First-principles data

| compound | symmetry | case | functional | remark | result | lab value |
|---|---|---|---|---|---|---|
| AgCuS | Cmcm | (010) surface, 6.8 Å film | LAK | - | calculated minimum direct band gap 1.562 eV | bulk AgCuS (room-temperature orthorhombic (beta), Cmc21): band gap = 0.9 eV (optical diffuse reflectance) |
| elemental tantalum (Ta) | Im-3m | (111) facet, t_film = 4.7 Å | LDA | doubtful: it includes the strain energy of another functional's geometry | surface energy σ 3.08 J m⁻² | Ta (Im-3m): mean surface energy = 2.5 J/m² (at the melting point) |
| L12 AgPt3 | Pm-3m | (111) facet, t_film = 6.8 Å | r²SCAN+rVV10 | doubtful: it includes the strain energy of another functional's geometry | surface energy σ 1.76 J m⁻² | - |
| Cd4Mg2S3Se3 | P-3m1 | neutral Se monovacancy (site 2 of 2), 36-atom supercell, elemental reference states | GGA-PBE | - | E_f 1.66 eV | - |
| AlNaO6Si2 jadeite | - | - | SevenNet-0 (machine-learned potential) | - | V/N 10.4 Å3/atom | volume = 10.02 Å³/atom (2 K, diffraction) |
| AlB3N4 | - | sheet | PET-OMat-S (machine-learned potential) | - | average in-plane Young's modulus Y_2D 179.8 N/m | - |
| tetragonal zirconium trialuminide | - | (100) facet, t_film = 4.0 Å | r²SCAN | - | near-Fermi-level density of states (DOS, window half-width ≈ 0.2 eV) 0.568 states/eV per atom | - |
| Al2CS | R3m | P on the C site, on 1 of 7 sublattice sites | GGA-PBEsol | - | substitution energy E_sub -0.94 eV | - |